Simulation summary

[HSE06@PBE] ordered Ga₀.₅Al₁.₅O₃ (No. 146), +0.75% isotropic strain within the (0001) plane: calculated band gap = 6.88 eV; vs experiment: Ga0.5Al1.5O3 (alloy, R-3c): band gap = 7.88 eV (film, XPS energy-loss onset)
[r²SCAN] Sc₂AlN₃ (No. 12): electron effective mass = 0.28 m_0
[PBEsol] ordered W₀.₅Mo₀.₅O₃ (No. 99), -2% isotropic strain within the (001) plane (remark: doubtful): c = 4.088 angstrom, shortest Mo–neighbor distance in the first coordination shell = 1.693 angstrom, strain along the (001) plane normal = 2.538 %
[GFN1-xTB (tight binding)] 4H-silicon carbide (No. 186), -1% isotropic strain within the (0001) plane: E_strain = 3.530 meV/atom, avg. in-plane stress (+ = tension) = -5.087 GPa